Calculated properties

InSbSe3 [No. 160], ε_biax = +1.5% in the (0001) plane / MACE-MPA-0+D3(BJ) (machine-learned potential) / strain energy Es: 3.203 meV/atom / mean in-plane normal stress in the tension-positive convention: 1.313 GPa
FeO6SeSr2 [No. 225] / PET-OMat-S (machine-learned potential) / VRH shear modulus G: 66.36 GPa / isotropic Young's modulus in the Voigt–Reuss–Hill (VRH) scheme: 169.3 GPa / C11: 198.3 GPa / C12: 89.22 GPa / C44: 75.68 GPa
lanthanum yttrium oxide [No. 156], at 10 gigapascals / DFT-PBEsol / static εr: 17.8; vs experiment: LaYO3 (Pnma): static permittivity = 29 (film, La2O3 and Y2O3 combined 1:1)
L12 Ag3In [Pm-3m] / DFT (LDA) / mean magnitude of the group velocity on the Fermi surface: 12.48 10⁵ m/s / VRH shear modulus G: 29.69 GPa / isotropic Young's modulus in the Voigt–Reuss–Hill (VRH) scheme: 82.30 GPa / C11: 138.4 GPa / C12: 111.4 GPa / C44: 49.89 GPa; vs experiment: Ag3In (alloy, P63/mmc): Young's modulus = 82.3 GPa (303 K, nanoindentation)
Fe2P-type barium iodide / PET-MAD-S 1.6+D3(BJ) (machine-learned potential) / cell volume per atom: 41.3 Å³/atom; vs experiment: BaI2 (Pnma): volume = 42.18 Å³/atom (diffraction)
ilmenite-type cobalt titanate, ε_biax = +3% in the (10-10) plane / PBE0 / net spin moment: 0.60 Bohr magnetons per atom
Al6N5P [Cm], -3% biaxial strain in the (001) plane / HSE06@PBE / calculated direct band gap: 1.313 eV
BiFe2O6Sc [No. 146], ε_biax = +1.5% in the (0001) plane / DFT-PBEsol / unit cell dimension a: 5.362 angstrom / unit-cell parameter c: 13.38 angstrom / density ρ: 6.901 g/cm^3 / mean nearest-neighbour distance: 2.000 angstrom / distance from bismuth to the closest atom in its first coordination shell: 2.322 angstrom / longest Bi–neighbour distance in the first coordination sphere: 2.422 angstrom